Within WC, NiIn2SnBi (P3m1) is found to have an electronic density of states near the Fermi level (within about 0.2 eV) of 0.506 states/eV per atom. AlNi4PdP (P4/mmm) was studied in WC, where its electronic density of states near the Fermi level (within about 0.2 eV) equals 0.188 states/eV per atom. Within MACE-MPA-0 (machine-learned potential), Mo4W5 (I4/mmm) (at 10 GPa) (remark: without LO-TO splitting) is found to have a highest-frequency Γ mode without LO–TO splitting of 265 1/cm. VAlO4 (F-43m) (-1% biaxial strain in the (001) plane) was studied in LDA, where its average volume per atom equals 20.5 A^3/atom. Sr2CuO2Cl (R-3m) was studied in PBEsol, where its orientationally averaged refractive index in the long-wavelength limit equals 1.933 and its birefringence Δn (ne − no) equals -0.091. Within evGW0@r2SCAN, Ag3PS4 (Pmn21) is found to have a computed energy band gap of 2.22 eV. When it is measured, the optical gap is 2.43 eV (at room temperature, by diffuse reflectance). YGa2AlN4 (Pmm2) (on the lattice of ScGa2AlN4) was studied in HSE06, where its computed Eg^dir equals 3.758 eV. LaCuAl2Ga (I4mm) (-1.5% biaxial strain in the (001) plane) was studied in PBEsol, where its average volume per atom equals 18.6 A^3/atom. ZnCuY2P2O2 (P-4m2) was studied in HSE06 (remark: without LO-TO splitting), where its highest-frequency Γ mode without LO–TO splitting equals 548 1/cm. Within PET-OMAD-S (machine-learned potential), Re2NbZr (P4/mmm) (+1.12% shear strain between [100] and [001]) is found to have a lowest zone-centre optic mode frequency (negative when imaginary) of 121.0 1/cm. BiMgO3 (R-3) (-1% biaxial strain in the (10-10) plane) was studied in PBEsol (remark: without LO-TO splitting), where its highest-frequency Γ mode without LO–TO splitting equals 567 1/cm. Within TM, C15 Ni2Zr is found to have an electronic density of states near the Fermi level (within about 0.2 eV) of 1.013 states/eV per atom.